Calculated properties

| Crystal | Space group | Case | Functional | Remark | Workfunction [eV] | experiment |
|---|---|---|---|---|---|---|
| W2Mo | Fmmm | (010) surface, 4.5 Å film | PBEsol | - | 4.61 | - |
| Rh2CoNi2Al5(100) | C2/m, No. 12 | 11.7 Å film | PBEsol | - | 4.36 | - |
| LuScP2(110) | P4/mmm, No. 123 | 5.4 Å film | AM05 | doubtful | 3.88 | - |
| TiNbC2(11-20) | R-3m, No. 166 | 4.6 Å film | PBEsol | - | 3.95 | - |
| TaZrS4 | P2/m, No. 10 | free-standing 2D crystal, 1 layer | LDA | - | 5.49 | - |
| hcp Ru | P63/mmc | (0001) surface, 8.6 Å film | PBE | - | 5.01 | work function 5.4 eV (hcp, single crystal, (0001) face) |
| TaNbN2(11-20) | P-6m2, No. 187 | 8.9 Å film | PBE | - | 4.26 | - |
| RuNiSi | P-62m | (10-10) surface, 5.8 Å film | PBEsol | - | 5.09 | - |
| Nb(110) | Im-3m, No. 229 | 18.7 Å film | PBE | - | 4.52 | work function 4.63 eV ((110) face) |
| IrCo2Ni | - | (100) film, about 10 Å thick ({100} on the underlying tetragonal axes) | r2SCAN | - | 4.68 | - |
| D023 ZrAl3(100) | - | 10.0 Å film | LDA | - | 4.44 | ZrAl3 (phase not stated): work function 3.31 eV (1400 K, approximate) |
| AlCu(10-10) | R-3m, No. 166 | 4.8 Å film | PBEsol | - | 4.35 | - |
| Sb2S3 | - | iodine replacing sulfur (6-fold site) in a sheet, under -0.5% of biaxial strain in its plane, 16.7% I | rSCAN | doubtful | 5.12 | - |
| PdNiZn2 | Pmmm | (110) surface, 8.6 Å film | r2SCAN | - | 4.73 | - |
| NiCu2(110) | Immm, No. 71 | 10.2 Å film | PBEsol | - | 5.09 | - |
| CrMoCN(11-20) | P3m1, No. 156 | 7.0 Å film | vdW-DF-cx | doubtful | 4.13 | - |
| Ge5SiAsP5 | - | neutral phosphorus vacancy (site 2 of 5) in a sheet, 36-atom cell | r2SCAN | doubtful | 5.09 | - |
| YGa2 | - | (11-20) film, about 13 Å thick, with Pb for the outermost Ga | r2SCAN | - | 4.00 | - |
| 1T-TaS2 | P-3m1, No. 164 | free-standing 2D crystal, 4 layers | SCAN | - | 5.22 | TaS2 (P-3m1): work function 5.2 eV |
| Ge3C(11-20) | P3m1, No. 156 | 7.1 Å film | LDA | - | 4.57 | - |
| TiMoN2(11-20) | P-6m2, No. 187 | 7.2 Å film | PBE | - | 4.04 | - |
| Ni3Cu2 | I4/mmm | (110) surface, 5.2 Å film | PBEsol | - | 5.00 | - |
| Zr2TiN3 | P-3m1 | (10-10) surface, 10.9 Å film | PBEsol | - | 3.59 | - |
| gupeiite (Fe3Si) | - | (110) slab, 5.9 Å film | PBEsol | - | 4.92 | - |
| CuAuSn | - | (001) slab, about 13 Å thick ({001} on the underlying tetragonal axes), with In for the outermost Sn | PBEsol | - | 4.35 | - |
| IrO2 | - | (100) slab, about 9 Å thick, with Se for the outermost O | PBE | - | 4.93 | - |
| TaSn3Se8 | - | indium replacing tin (site 1 of 2) in a sheet, 1 in 6 | PBEsol | - | 5.53 | - |
| ThS(110) | Fm-3m, No. 225 | 4.0 Å film | PBEsol | - | 3.10 | ThS (Fm-3m): work function 3.4 eV (Richardson value, A = 100 A/cm2K2, thermionic emission) |
| TaSe2 | P63/mmc, No. 194 | free-standing 2D crystal, 2 layers | LDA | - | 5.68 | TaSe2 (P63/mmc): work function 5.5 eV (film, 4 layers, in-situ ultraviolet photoemission) |
| W2CoB2(100) | Immm, No. 71 | 6.3 Å film | RPBE | - | 4.35 | - |
| Ag | - | (001) slab, about 12 Å thick, with Au for the outermost Ag | LDA | - | 5.45 | - |
| L12 Fe3Pt(111) | Pm-3m, No. 221 | 6.5 Å film | PBE | - | 4.82 | - |